At the DFT-PBE level, L12 Pd3Fe (Pm-3m) shows an elastic Debye temperature of 344.0 K.
According to DFT-PBE, Y4Sb2Te3 (P-43m) has a volume of 41 Å³/atom.
At the SevenNet-l3i5 (machine-learned potential) level, Co3PdSi4 (R3) shows a lowest optical phonon at the zone centre (negative if imaginary) of 113.8 cm⁻¹.
At the PET-OMAD-S (machine-learned potential) level, BaTiAg2Sb4 (P4mm) (remark: without LO-TO splitting) shows a highest zone-center phonon frequency of 199 cm-1.
According to DFT-PBE, LaB2C2 (P4/mbm) has a calculated band gap of 0.0 eV.
According to hybrid DFT (HSE06), Al3B5N8 (Pm) has a calculated smallest direct gap of 3.603 eV.
As measured, GaP (P63mc) has a band gap of 2.19 eV (nanostructure, film, 10 K, photoluminescence excitation). According to PBE+D4, wurtzite gallium monophosphide (P63mc) has a calculated band gap of 1.4 eV.
According to TPSS, PtCo3Ge2Si2 (Pm) (+2% uniaxial strain along [001], other dimensions held) has a density of states within about 0.2 eV of the Fermi level of 0.370 states/eV per atom.
At the DFT-PBEsol level, KCo2Ga9 (P6/mmm) shows a density of states within about 0.4 eV of the Fermi level of 0.243 states/eV per atom.
In experiments on unstrained HfSiO4 (I41/amd), the volume is 10.73 Å³/atom (diffraction). According to DFT-PBEsol, hafnium(IV) silicate (P2) (-1.5% uniaxial strain along [010]) has a volume of 19 Å³/atom.
According to DFT-PBEsol, alpha2-trititanium aluminide (+2.4% shear strain between [0001] and [1-100]) has an energy relative to the unstrained cell of 1.808 meV/atom and a shear stress of 1.518 GPa.
According to hybrid DFT (HSE06), Zr3Si3N8 (Imm2) has a calculated band gap of 2.1 eV.